| crystal | space group | method | remark | result | experiment |
|---|---|---|---|---|---|
| VNi8 | I4/mmm | MACE-MPA-0 (machine-learned potential) | - | elastic stiffness constant C44 131.2 GPa; Poisson's ratio from the Hill-averaged bulk and shear moduli 0.307; isotropic aggregate V_P 6.237 km/s; transverse elastic wave velocity in the polycrystal 3.292 km/s; elastic-constant Debye temperature T_D 491.8 K | - |
| MgY2Sc | P4mm | PET-OMat-S (machine-learned potential) | - | elastic stiffness constant C44 35.02 GPa; Poisson's ratio from the Hill-averaged bulk and shear moduli 0.288; isotropic aggregate V_P 4.217 km/s; transverse elastic wave velocity in the polycrystal 2.300 km/s; elastic-constant Debye temperature T_D 251.4 K | - |
| Sr9Sn3O2 | #164 | MACE-MPA-0 (machine-learned potential) | - | elastic stiffness constant C44 24.85 GPa; Poisson's ratio from the Hill-averaged bulk and shear moduli 0.202 | - |
| YHf4Co5 | P4/mmm | MACE-MPA-0 (machine-learned potential) | - | elastic stiffness constant C44 42.07 GPa; Poisson's ratio from the Hill-averaged bulk and shear moduli 0.320; isotropic aggregate V_P 4.136 km/s; transverse elastic wave velocity in the polycrystal 2.127 km/s; elastic-constant Debye temperature T_D 280.1 K | - |
| Ti3CuZn2 | P4/mmm | PET-OMat-S (machine-learned potential) | doubtful: the cell is unstable against strain in DFT | elastic stiffness constant C44 82.26 GPa; Poisson's ratio from the Hill-averaged bulk and shear moduli 0.364 | - |
| MgB2S4 | I4/m | MACE-MPA-0 (machine-learned potential) | - | elastic stiffness constant C44 26.63 GPa; Poisson's ratio from the Hill-averaged bulk and shear moduli 0.202; isotropic aggregate V_P 5.840 km/s; transverse elastic wave velocity in the polycrystal 3.570 km/s; elastic-constant Debye temperature T_D 451.0 K | - |
| ZrTa2WC4 | #119 | PET-MAD-S 1.6 (machine-learned potential) | - | elastic stiffness constant C44 88.73 GPa; Poisson's ratio from the Hill-averaged bulk and shear moduli 0.276; isotropic aggregate V_P 6.051 km/s; transverse elastic wave velocity in the polycrystal 3.366 km/s; elastic-constant Debye temperature T_D 497.4 K | - |
| NbCr | #221 | rVV10 | - | elastic stiffness constant C44 41.40 GPa; Poisson's ratio from the Hill-averaged bulk and shear moduli 0.364; isotropic aggregate V_P 5.990 km/s; transverse elastic wave velocity in the polycrystal 2.770 km/s; elastic-constant Debye temperature T_D 375.7 K | - |
| ZrTi2MoGe2 | P4mm | PET-MAD-S 1.6 (machine-learned potential) | - | elastic stiffness constant C44 59.97 GPa; Poisson's ratio from the Hill-averaged bulk and shear moduli 0.322; isotropic aggregate V_P 5.452 km/s; transverse elastic wave velocity in the polycrystal 2.795 km/s; elastic-constant Debye temperature T_D 364.9 K | - |
| InGa4As2Sb3 | I-4m2 | MACE-MPA-0 (machine-learned potential) | - | elastic stiffness constant C44 33.27 GPa; Poisson's ratio from the Hill-averaged bulk and shear moduli 0.287; hardness (Vickers, empirical estimate) 3.634 GPa; isotropic aggregate V_P 3.893 km/s; transverse elastic wave velocity in the polycrystal 2.129 km/s; elastic-constant Debye temperature T_D 231.6 K | - |
| α-quartz silicon(IV) oxide | #154 | rigid-ion Morse (force field) | - | elastic stiffness constant C44 49.36 GPa; Poisson's ratio from the Hill-averaged bulk and shear moduli 0.105; isotropic aggregate V_P 5.930 km/s; transverse elastic wave velocity in the polycrystal 3.939 km/s; elastic-constant Debye temperature T_D 550.1 K | C44 58.2 GPa (quartz, trigonal, single crystal, 298 K), Poisson's ratio 0.08 (quartz, isotropic mean value for mineral), longitudinal speed of sound 5.8 km/s (quartz), transverse speed of sound 4.09 km/s (295 K, Voigt-Reuss-Hill average of measured elastic constants), Debye temperature 602 K (hexagonal, from elastic constants, from elastic data) |
| Hf2TaGe2 | #127 | SevenNet-0 (machine-learned potential) | - | elastic stiffness constant C44 43.61 GPa; Poisson's ratio from the Hill-averaged bulk and shear moduli 0.366; isotropic aggregate V_P 4.145 km/s; transverse elastic wave velocity in the polycrystal 1.903 km/s; elastic-constant Debye temperature T_D 243.1 K | - |
| PbBi2O6 | P-31m | PBEsol | - | elastic stiffness constant C44 37.32 GPa; Poisson's ratio from the Hill-averaged bulk and shear moduli 0.314; isotropic aggregate V_P 3.970 km/s; transverse elastic wave velocity in the polycrystal 2.069 km/s; elastic-constant Debye temperature T_D 273.9 K | - |
| ZnSnS3 | #148 | PET-MAD-S 1.6+D3(BJ) (machine-learned potential) | - | elastic stiffness constant C44 5.06 GPa; ω_max(Γ) of the simulation cell 364.7 1/cm; Poisson's ratio from the Hill-averaged bulk and shear moduli 0.326 | - |
| NiAg2Al5 | R3m | EAM (force field) | - | elastic stiffness constant C44 28.89 GPa; Poisson's ratio from the Hill-averaged bulk and shear moduli 0.353; isotropic aggregate V_P 5.197 km/s; transverse elastic wave velocity in the polycrystal 2.475 km/s; elastic-constant Debye temperature T_D 328.4 K | - |
| Gd4RhIn | #216 | PBEsol | - | elastic stiffness constant C44 26.40 GPa; largest atomic spin magnetic moment 7.159 μ_B; Poisson's ratio from the Hill-averaged bulk and shear moduli 0.307 | - |